Computed values

| Formula | Space group | Case | Method | Remark | Mean atomic volume [Å³ per atom] | lab value |
|---|---|---|---|---|---|---|
| ordered Mg0.25Hg0.5Zn0.25Te | Pmm2 | -1% [001] uniaxial strain | optB88-vdW | - | 34.3 | - |
| Ga5In2P4Sb3 | R3m | - | r2SCAN meta-GGA | - | 25.4 | - |
| CoPd | R-3m | at p = 9 GPa | DFT (PBEsol) | - | 12.2 | - |
| Y2RePt3Si4 | P-4m2 | +3% biaxial strain in the (001) plane | DFT (PBEsol) | - | 17.4 | - |
| PbGe3O8 | Immm | - | r2SCAN meta-GGA | - | 10.5 | - |
| Rb2CaMgSb2 | P-4m2 | -0.5% [001] uniaxial strain | r2SCAN meta-GGA | - | 37.4 | - |
| CaCuAuSn2 | P2/c | - | SevenNet-0 (machine-learned potential) | - | 23.4 | - |
| Ge2BiO3 | C2/m | - | r2SCAN+rVV10 | - | 16.8 | - |
| Zr4RuAu | P4/mmm | - | PET-OMat-S (machine-learned potential) | - | 20.2 | - |
| orthorhombic Cu2GeSe3 | - | +1.5% [010] uniaxial strain | DFT (PBEsol) | - | 21.4 | unstrained Cu2GeSe3 (Cc): volume 21.48 Å³/atom (293 K, diffraction) |
| HfNbSnS6 | P-31c | - | r2SCAN+D3(BJ) | - | 22.0 | - |
| CO2 | Pbcn | -2.25% (100) biaxial strain | r2SCAN+D3(BJ) | - | 13.8 | unstrained CO2 (Pa-3): volume 14.82 Å³/atom (150 K, diffraction) |
| Li2YScTe4 | P-1 | - | r2SCAN meta-GGA | - | 27.2 | - |
| C2ZnN2 | I-42d | - | rVV10 | doubtful: it relaxed to a cell whose proportions differ from the given one's by over 8% | 19.2 | - |
| La2Ni3 | P-3m1 | - | HSE06 hybrid DFT | - | 23.2 | La2Ni3 (Cmce): volume 19.68 Å³/atom (diffraction) |
| AgCu8 | I4/mmm | - | GFN1-xTB (tight binding) | - | 14.6 | - |